Calculated properties

MnP-type CoP
functional: OFR2
polycrystalline shear modulus G: 118 GPa
isotropic Young's modulus: 296 GPa
ν (polycrystalline): 0.257
elastic constant C$_{11}$: 369 GPa
elastic constant C$_{12}$: 138 GPa
elastic constant C$_{13}$: 125 GPa

Bi$_{4}$GeTe$_{7}$ (No. 164), at the r2SCAN+rVV10 geometry
functional: GLLB-SC
calculated minimum direct band gap: 1.05 eV
experiment: band gap 0.21 eV (powder, temperature dependence of resistivity in the intrinsic region)

zinc-blende ZnSe (F-43m)
functional: vdW-DF3-opt2
ν$_{TO}$(Γ): 202 cm^-1
experiment: zone-centre TO phonon 209 cm⁻¹ (zincblende, bulk sample)

Re2P (Pnma)
functional: BLYP
formation energy from the elements: -0.11 eV/atom